Calculated properties

crystal; space group; case; method; result; expt.
InBiTe2; R-3m, #166; -; r²SCAN; "lattice parameter along the a axis 4.549 Å; lattice parameter c 22.56 Å; density 7.136 g/cm³; avg. NN distance rNN 3.209 Å"; -
CdO; R3m, #160; -; r²SCAN; "lattice parameter along the a axis 3.618 Å; lattice parameter c 25.87 Å; density 6.542 g/cm³; avg. NN distance rNN 2.193 Å"; CdO (Fm-3m): density 8.15 g/cm³ (293 K, crystalline)
CdIn2SnO6; R3; -; r²SCAN; "lattice parameter along the a axis 5.515 Å; lattice parameter c 14.62 Å; density 7.198 g/cm³; avg. NN distance rNN 2.105 Å; minimum first-shell distance around Cd 2.207 Å; d_max from Cd to its first coordination shell 2.477 Å"; -
Ca6PtAg; Amm2; +0.75% uniaxial strain along [010]; r²SCAN; "lattice parameter along the a axis 9.541 Å; lattice constant b 4.200 Å; lattice parameter c 12.96 Å; density 3.474 g/cm³; avg. NN distance rNN 3.063 Å; minimum first-shell distance around Ag 3.132 Å"; -
InGa3AsSb3; Cm, #8; -; r²SCAN; "lattice parameter along the a axis 6.274 Å; lattice constant b 5.477 Å; lattice parameter c 10.90 Å; density 6.775 g/cm³; avg. NN distance rNN 2.771 Å; β (conventional cell) 91.05 °"; -
ScAlN2; Pmmn, #59; under uniaxial strain of +3% in the [100] direction; r²SCAN; "lattice parameter along the a axis 3.097 Å; lattice constant b 4.337 Å; lattice parameter c 6.018 Å; density 4.107 g/cm³; avg. NN distance rNN 2.101 Å; minimum first-shell distance around N 2.061 Å"; -
Sc3BiSeTe5; Cm; +2% biaxial strain in the (100) plane; r2SCAN+rVV10; "lattice parameter along the a axis 20.24 Å; lattice constant b 4.195 Å; lattice parameter c 7.356 Å; density 5.677 g/cm³; avg. NN distance rNN 2.886 Å; minimum first-shell distance around Se 2.864 Å"; -
Ti5Pd; P4/mmm, #123; -; r²SCAN; "lattice parameter along the a axis 2.919 Å; lattice parameter c 11.76 Å; density 5.729 g/cm³; avg. NN distance rNN 2.818 Å"; -
Sc4Se3SCl4; Fmm2, #42; (001) biaxial strain, ε = -1%; r2SCAN+D3(BJ); "lattice parameter along the a axis 7.368 Å; lattice constant b 10.46 Å; lattice parameter c 14.85 Å; density 3.428 g/cm³; avg. NN distance rNN 2.539 Å; minimum first-shell distance around S 2.574 Å"; -
Ag2ZnSiS4; Pmn21; -; r²SCAN; "lattice parameter along the a axis 7.323 Å; lattice constant b 7.044 Å; lattice parameter c 6.444 Å; density 4.371 g/cm³; avg. NN distance rNN 2.254 Å; S–neighbour distance averaged over the 4 closest atoms 2.400 Å"; Ag2ZnSiS4 (monoclinic, Pc): density 4.366 g/cm³ (calculated from X-ray cell)
WRh3; P63/mmc, #194; -; r²SCAN; "lattice parameter along the a axis 5.465 Å; lattice parameter c 4.342 Å; density 14.57 g/cm³; avg. NN distance rNN 2.682 Å"; a = 5.453, c = 4.35 Å (MgCd3 type, ordered by annealing at 1200 C, X-ray diffraction)
InBi; P4/nmm; -; PBEsol; "lattice parameter along the a axis 4.884 Å; lattice parameter c 4.901 Å; density 9.198 g/cm³; avg. NN distance rNN 3.121 Å; Bi–neighbour distance averaged over the 4 closest atoms 3.121 Å"; a = 5.012, c = 4.779 Å (PbO type, neutron powder diffraction)
HgZn3SeTe3; R3m, #160; external pressure of 3 GPa; r²SCAN; "lattice parameter along the a axis 4.238 Å; lattice parameter c 41.94 Å; density 6.557 g/cm³; avg. NN distance rNN 2.560 Å; minimum first-shell distance around Zn 2.418 Å; d_max from Zn to its first coordination shell 2.601 Å"; -
TiSn2S6; P-31m, #162; -; r2SCAN+D3(BJ); "lattice parameter along the a axis 6.241 Å; lattice parameter c 5.883 Å; density 3.997 g/cm³; avg. NN distance rNN 2.487 Å"; -
hafnon (HfSiO4); -; (110) biaxial strain, ε = -2%; HSE06; "lattice parameter along the a axis 6.604 Å; lattice parameter c 5.840 Å; density 7.061 g/cm³; avg. NN distance rNN 1.697 Å; minimum first-shell distance around O 1.612 Å; d_max from O to its first coordination shell 1.612 Å"; "HfSiO4 (zircon-type tetragonal, I41/amd): a = 6.572, c = 5.963 Å (earlier structure determination); unstrained HfSiO4 (tetragonal, I41/amd): density 7 g/cm³ (298 K)"
LaMo2Si2C; P4/mmm, #123; -; r²SCAN; "lattice parameter along the a axis 4.236 Å; lattice parameter c 5.480 Å; density 6.739 g/cm³; avg. NN distance rNN 2.338 Å"; -
TaW2N3; P31m, #157; -; r²SCAN; "lattice parameter along the a axis 5.232 Å; lattice parameter c 6.148 Å; density 13.46 g/cm³; avg. NN distance rNN 1.970 Å"; -
CaPtGe; Imm2; at 4.5 GPa; r²SCAN; "lattice parameter along the a axis 4.297 Å; lattice constant b 7.156 Å; lattice parameter c 7.389 Å; density 8.999 g/cm³; avg. NN distance rNN 2.666 Å; minimum first-shell distance around Pt 2.505 Å"; -
WCo3Al2; P4/mmm, #123; -; PBEsol; "lattice parameter along the a axis 2.735 Å; lattice parameter c 9.365 Å; density 9.825 g/cm³; avg. NN distance rNN 2.457 Å; Al–neighbour distance averaged over the 8 closest atoms 2.428 Å"; -
LaMoN2; P4/mmm; -; r²SCAN; "lattice parameter along the a axis 4.042 Å; lattice parameter c 3.521 Å; density 7.590 g/cm³; avg. NN distance rNN 2.186 Å"; -
Si4GeSn3; Pmm2, #25; external pressure of 1 GPa; r²SCAN; "lattice parameter along the a axis 4.150 Å; lattice constant b 8.210 Å; lattice parameter c 5.901 Å; density 4.469 g/cm³; avg. NN distance rNN 2.477 Å; minimum first-shell distance around Ge 2.454 Å"; -
Ba3Ti2S6; I4/mmm, #139; (001) biaxial strain, ε = -1%; PBEsol; "lattice parameter along the a axis 4.672 Å; lattice parameter c 24.40 Å; density 4.364 g/cm³; avg. NN distance rNN 2.550 Å; minimum first-shell distance around Ba 3.117 Å; d_max from Ba to its first coordination shell 3.762 Å"; -
Sc3Pt2Au; P4/mmm, #123; -; r²SCAN; "lattice parameter along the a axis 3.304 Å; lattice parameter c 10.03 Å; density 10.95 g/cm³; avg. NN distance rNN 2.860 Å"; -
Pb5S2Se2Te; R3m, #160; -; HSE06; "lattice parameter along the a axis 4.352 Å; lattice parameter c 53.35 Å; density 7.887 g/cm³; avg. NN distance rNN 3.054 Å; minimum first-shell distance around Te 3.212 Å; d_max from Te to its first coordination shell 3.219 Å"; -